Computed values

PBEsol predicts that rock-salt rubidium bromide (Fm-3m) (remark: without LO-TO splitting) has a top optical phonon of 85 cm⁻¹. Experimentally, RbBr (Fm-3m) has a highest zone-centre phonon of 88 cm⁻¹ (film, far-infrared transmission).
r²SCAN predicts that orthorhombic NbW (Cmmm) (+0.75% uniaxial strain along [010]) has a calculated band gap of 0.00 eV.
PBE gives monoclinic ScB3O6 (C2) an energy of formation of -2.69 eV per atom.
PBEsol gives orthorhombic PtNiS2 (Pmmm) (-3% biaxial strain in the (001) plane) a calculated band gap of 0.00 eV.
HSE06 gives cubic LaGeAlTiO6 (F-43m) (on the lattice of LaSnAlTiO6) a calculated smallest direct gap of 4.165 eV.
PBEsol gives tetragonal SmRuSi (P4/nmm) (+2.4% biaxial strain in the (001) plane) a density of states within about 0.2 eV of the Fermi level of 3.652 states/eV per atom, a spin polarisation near the Fermi level of 92.11 %, a largest spin moment on one atom of 5.496 μB, an energy relative to the unstrained cell of 13.64 meV/atom and a mean in-plane stress, positive in tension of 4.837 GPa.
PBE+D3(BJ) predicts that CdBe3Te4 (Cm) has a hole mass (harmonic mean over directions) of 0.364 m_e.
PBE predicts that monoclinic ScBN2 (Cm) (-2% biaxial strain in the (001) plane) has a mean electron mass of 0.75 electron masses.
PBE gives Y4AlN5 (C2/m) (on the lattice of Sc4AlN5) a calculated band gap of 0.00 eV.
r²SCAN predicts that cubic calcium titanium oxide has a volume of 11.5 Å³ per atom. Experiment gives CaTiO3 (Pnma) a volume of 11.18 Å³/atom (diffraction).
PBEsol predicts that monoclinic iodine(V) oxide (P2_1/c) (-1.5% biaxial strain in the (010) plane) has a mean electron mass of 0.77 electron masses.
PBEsol predicts that RuCo2NiSi8 (P2/m) (+1% biaxial strain in the (001) plane, other dimensions held) (remark: doubtful: the average over energy may be far from the value at the Fermi level itself, and can even change the other way) has a density of states within about 0.4 eV of the Fermi level of 0.352 states/eV per atom.